Computed values

- AlCTiW in #160: PET-MAD-S 1.6 (machine-learned potential) (remark: without LO-TO splitting) highest-frequency Γ mode without LO–TO splitting 648 cm-1
- ordered InSb₀.₂₅As₀.₇₅ in #215, +3% (001) biaxial strain: MACE-MPA-0 (machine-learned potential) (remark: without LO-TO splitting) highest-frequency Γ mode without LO–TO splitting 194 cm-1
- LiSnTeSe in R3m: PET-OMat-S (machine-learned potential) (remark: without LO-TO splitting) highest-frequency Γ mode without LO–TO splitting 232 cm-1
- MgS in P63mc, -2.25% biaxial strain in the (11-20) plane: r2SCAN+D3(BJ)-ATM (remark: without LO-TO splitting) highest-frequency Γ mode without LO–TO splitting 414 cm-1; vs measured: unstrained MgS (Fm-3m): highest zone-centre phonon = 240 cm⁻¹ (infrared spectroscopy)
- AgBr₂K in #164: PBEsol (remark: without LO-TO splitting) highest-frequency Γ mode without LO–TO splitting 149 cm-1
- MoO₆Te in #99: PBEsol (remark: without LO-TO splitting) highest-frequency Γ mode without LO–TO splitting 956 cm-1
- CaO₆PbSn₂ in #123: MACE-MPA-0 (machine-learned potential) (remark: without LO-TO splitting) highest-frequency Γ mode without LO–TO splitting 752 cm-1
- ordered Hg₀.₅Zn₀.₅S₀.₅Se₀.₅ in #160: PBEsol (remark: without LO-TO splitting) highest-frequency Γ mode without LO–TO splitting 294 cm-1
- Ba₆O₂PbSn in #225: PBE (remark: without LO-TO splitting) highest-frequency Γ mode without LO–TO splitting 281 cm-1
- NbW₂ in #69: MACE-MPA-0 (machine-learned potential) (remark: without LO-TO splitting) highest-frequency Γ mode without LO–TO splitting 221 cm-1
- ordered HfSn₀.₅Si₀.₅O₄ in #44: MACE-MPA-0 (machine-learned potential) (remark: without LO-TO splitting) highest-frequency Γ mode without LO–TO splitting 813 cm-1
- Al₂B₂N₃P in #8: PET-OMat-S (machine-learned potential) (remark: without LO-TO splitting) highest-frequency Γ mode without LO–TO splitting 1334 cm-1
- Nb4Se3 in R-3m: GFN1-xTB (tight binding) (remark: without LO-TO splitting) highest-frequency Γ mode without LO–TO splitting 282 cm-1
- ordered Ga₀.₅Al₀.₅As₀.₅Sb₀.₅ in #156, +1.6% (0001) biaxial strain, out-of-plane dimension fixed: PBE (remark: without LO-TO splitting) highest-frequency Γ mode without LO–TO splitting 298 cm-1
- ordered In₁.₅Al₀.₅PBi in #160: PBEsol (remark: without LO-TO splitting) highest-frequency Γ mode without LO–TO splitting 306 cm-1
- GeSi3 in P3m1, +1.6% uniaxial strain along [0001]: PBEsol (remark: without LO-TO splitting) highest-frequency Γ mode without LO–TO splitting 485 cm-1; vs measured: Si0.75Ge0.25 (diamond-type random alloy, Fd-3m): highest zone-centre phonon = 502 cm⁻¹ (film, 300 K, Raman scattering)